Calculated properties

[r2SCAN] Sc3Rh2PtGa3 (P-62m): electric field gradient Vzz at Pt = 17.7 ×10²¹ V/m², asymmetry parameter of the electric field gradient at Pt = 0.00
[r2SCAN + SOC] NbCoP (Pnma): μ_orb of Co (spins ∥ a) = 0.025 μ_B
[r2SCAN] FrCaBO3 (P213), at a temperature of 300 K: lattice thermal conductivity κL = 1.5 W m⁻¹ K⁻¹, lattice thermal conductivity without isotope scattering = 1.5 W m⁻¹ K⁻¹, lattice thermal diffusivity (D_lat) = 0.92 mm²/s, Cv-weighted anharmonic phonon linewidth as % of frequency = 2.8
[r2SCAN + SOC] Eu2(CN2)Br2 (C2/m): Eu orbital moment for magnetization along [403] = -0.010 μ_B, Eu orbital moment for magnetization along the b axis = -0.010 μ_B
[r2SCAN] ScHfFeIr (F-43m): Curie–Weiss θ = 1.8 K
[r2SCAN] LiAg2PbF8 (P1): me* at 9° from [1−1−1] = 2.0 mₑ, me* at 18° from [1−11] = 4.5 mₑ, me* at 24° from [11−1] = 25 mₑ
[r2SCAN + SOC] CrCoNi3 (P21/m): MAE density = 0.029 MJ/m³, E_MCA = 0.0025 meV per magnetic atom
[DD-RSH-CAM] chalcopyrite CuInS2 (I-42d), H_i (remark: further charges may be stable): transition level ε(1+/1−) measured from the VBM = 1.48 eV, transition level ε(1+/1−) measured down from the CBM = 0.16 eV
[r2SCAN] CrNi6Ir (I4/mmm): magnitude of the Ir quadrupole coupling constant = 233 MHz, frequency of the uppermost Ir NQR line = 117 MHz
[r2SCAN+rVV10] Zn(0001) on LaScO3(100) (orthorhombic perovskite structure) (remark: this method failed a lab check: a work of adhesion's change between two substrates): Young–Dupré contact angle = 81 deg
[r2SCAN + SOC] CoNi5Zn4 (P4/mmm): MAE density = -0.014 MJ/m³, E_MCA = -0.0033 meV per magnetic atom
[r2SCAN] BaSr6Ir (C2/c): magnitude of the Ir quadrupole coupling constant = 57.4 MHz, frequency of the uppermost Ir NQR line = 31.1 MHz
[r2SCAN + SOC] Ta2Mn3Co (R-3m): orbital moment of Mn for c-axis magnetisation = -0.004 μ_B, μ_orb of Ta (spins ∥ a) = -0.029 μ_B, μ_orb of Mn (spins ∥ a) = 0.004 μ_B
[r2SCAN] La3Ir2Ge4 (C2/m): electric field gradient Vzz at Ir = 33.8 ×10²¹ V/m², asymmetry parameter of the electric field gradient at Ir = 0.23, magnitude of the Ir quadrupole coupling constant = 667 MHz, frequency of the uppermost Ir NQR line = 336 MHz
[r2SCAN with HSE06 band edges] BaZrO3 (I4/mcm), Cl on O's site, site 4a at 0 0 0.25, in the growth that favours it most (remark: further charges may be stable): formation energy (charge +1, Fermi level at VBM) = -1.57 eV
[r2SCAN+U] LaCu3Fe4O12 (Im-3), at a temperature of 300 K: phonon frequency below which 50% of the heat is carried for a grain size of 100 nm = 98 cm-1, phonon frequency below which 90% of the heat is carried for a grain size of 100 nm = 234 cm-1
[r2SCAN+rVV10 with HSE06 band edges] TeO2(110)/SrGeO3(10-1) stack: valence band offset ΔEv (positive if lower in the substrate) = 1.19 eV, conduction band offset ΔEc (positive if lower in the substrate) = 0.05 eV
[r2SCAN] orthorhombic Y2Mo3O12 (Pbcn): root mean square displacement (RMSD) of O along the crystallographic a axis at 298 K = 0.182 Å, root-mean-square displacement of oxygen atoms along b at 298 K = 0.185 Å, rms displacement of O along c at 298 K = 0.178 Å
[r2SCAN] NZP-type TlZr2(PO4)3, at a temperature of 300 K: upper cut-off frequency enclosing 50% of the integrated spectral thermal conductivity κ(ω) = 118 cm-1
[r2SCAN + SOC] Ta3Nb4Co6 (R-3m): MAE density = 0.049 MJ/m³, E_MCA = 0.0095 meV per magnetic atom
[r2SCAN] BaIr4In6 (I-42m): electric field gradient Vzz at Ir = 19.4 ×10²¹ V/m², asymmetry parameter of the electric field gradient at Ir = 0.38
[r2SCAN] MgBe2S3 (Cc) (remark: signs depend on the cell's orientation): Pockels coefficient r13 = 0.06 pm/V, Pockels coefficient r23 = 0.04 pm/V
[r2SCAN + SOC] Bi2Te2O5(TeO3)2 (P21/c), holes (remark: The holes are so heavy that they may hop rather than move in bands, which the calculation assumes): S at carrier concentration 1e+18 cm⁻³ and T = 900 K = 778 μV/K, S at carrier concentration 1e+19 cm⁻³ and T = 900 K = 579 μV/K, S at carrier concentration 1e+20 cm⁻³ and T = 900 K = 381 μV/K, S at carrier concentration 1e+21 cm⁻³ and T = 900 K = 184 μV/K
[r2SCAN] La5AuSn2 (Pbam): electric field gradient Vzz at Au = -14.6 ×10²¹ V/m², asymmetry parameter of the electric field gradient at Au = 0.22, magnitude of the Au quadrupole coupling constant = 193 MHz, frequency of the uppermost Au NQR line = 97.1 MHz
[G0W0 and the Wannier-Mott model, for the lowest exciton, which may be dark or indirect] AgInTe2 (I-42d), on the r2SCAN+rVV10 structure (remark: with the binding by the Wannier–Mott model): computed optical bandgap (Eg^opt) = 1.11 eV; vs measured: band gap 1.03 eV
[r2SCAN] Na3Gd(CO3)3 (Ama2): √⟨u²⟩ per Cartesian component for Na at 0 K = 0.067 Å, √⟨u²⟩ per Cartesian component for Gd at 0 K = 0.032 Å, √⟨u²⟩ per Cartesian component for C at 0 K = 0.054 Å, √⟨u²⟩ per Cartesian component for O at 0 K = 0.065 Å
[r2SCAN + SOC] Ni4PdPt5 (Pmmm): Pd orbital moment for magnetization along the b axis = 0.009 μ_B, μ_orb of Pd (spins ∥ a) = -0.018 μ_B
[r2SCAN] BaIrIn3 (I4mm), 193Ir nuclear gamma resonance (NGR) spectrum: Ir Mössbauer ΔEQ = 0.43 mm/s, electric field gradient Vzz at Ir = 2.76 ×10²¹ V/m², asymmetry parameter of the electric field gradient at Ir = 0.00
[GW (G0W0 from HSE06)] Cu2HgSiTe3Se (Cm): computed minimum direct energy gap = 1.00 eV, computed SOC-corrected band gap = 0.86 eV, computed minimum direct band gap with spin-orbit coupling = 0.91 eV
[r2SCAN] WRh2Ir (Cmcm): electric field gradient Vzz at Ir = -5.75 ×10²¹ V/m², asymmetry parameter of the electric field gradient at Ir = 0.33
[r2SCAN + SOC] FeAgZn (P4/nmm): MAE density = 0.87 MJ/m³, E_MCA = 0.23 meV per magnetic atom
[r2SCAN with HSE06 band edges] CuInW2O8 (C2/c), Gd on In's site, in the growth that favours it most: defect formation energy at mid-gap = 0.49 eV